zinc germanate [I-42d, #122] / PET-OMAD-S (machine-learned potential) / volume: 12 Å³/atom; vs measured: Zn2GeO4 (R-3): volume = 13.41 Å³/atom (diffraction)
Bi₃SbSeTe₅(010) surface [Cm, #8], d_slab = 4.3 Å / PBE+D3 / electron affinity: 3.5 eV
MgZn5O6 [P31m], Cl substituting for O (site 2 of 3), 1 in 18 / PBE+D3(BJ) / substitution energy: 2.3 eV
LaYO3 [P3m1], neutral Y vacancy, 30-atom cell, from the pure elements / PBE (remark: doubtful: it includes the strain energy of another functional's geometry) / formation energy: 13.1 eV
MoTiSe₂Te₂ [P3m1, #156], Bi_Te (next to 3 Ti), 1 in every 8 substituted / PET-OMat-S (machine-learned potential) (remark: doubtful: it includes the strain energy of another functional's geometry) / substitution energy: 0.8 eV
copper(110) surface, d_slab = 5.0 Å / LDA / theoretical band gap: 0.0 eV; vs measured: bulk Cu (Fm-3m): band gap = 0 eV (a metal, no gap)
KNO3 [R3m], (11-20) surface, 8.3 Å film / PBE / ionization energy: 5.9 eV
anhydrite (calcium sulfate) [Cmcm, #63], (100) surface plane, d_slab = 10.5 Å / r²SCAN / ionization energy: 7.8 eV
cubic cadmium selenide(110) surface [F-43m, #216], d_slab = 8.8 Å / r²SCAN / theoretical band gap: 1.8 eV; vs measured: bulk CdSe (zincblende, F-43m): band gap = 1.7 eV (300 K)
ordered Pt₂Ge₀.₅Si₀.₅ [C2/m, #12], neutral V_Si, 24 atoms per supercell, pure elements as reference / r²SCAN / formation energy: 3.1 eV
ordered AlP₀.₂As₀.₈ [R3m, #160] / PBEsol / theoretical widest gap near the Fermi level: 1.273 eV / theoretical gap between filled and empty levels: 1.273 eV
anti-NiAs-type niobium nitride, neutral V_N, supercell of 36 atoms / PBEsol / density of states within about 0.4 eV of the Fermi level: 0.295 states/eV per atom
Mg₂CaSb₂ [P-3m1, #164] / PBEsol / volume: 28 Å³/atom; vs measured: volume = 28.51 Å³/atom (diffraction)
NiCoGeSi(010) surface [Pmn2₁, #31], d_slab = 16.0 Å / PBEsol / theoretical band gap: 0.0 eV
In2AlAs3 [P3m1] / PBE+D3(BJ) (remark: doubtful: it includes the strain energy of another functional's geometry) / formation energy: -0.2 eV/atom
rhombohedral perovskite CuLaO₃(11-20) surface, d_slab = 8.2 Å / r²SCAN (remark: doubtful: it includes the strain energy of another functional's geometry) / surface energy: 1.1 J/m2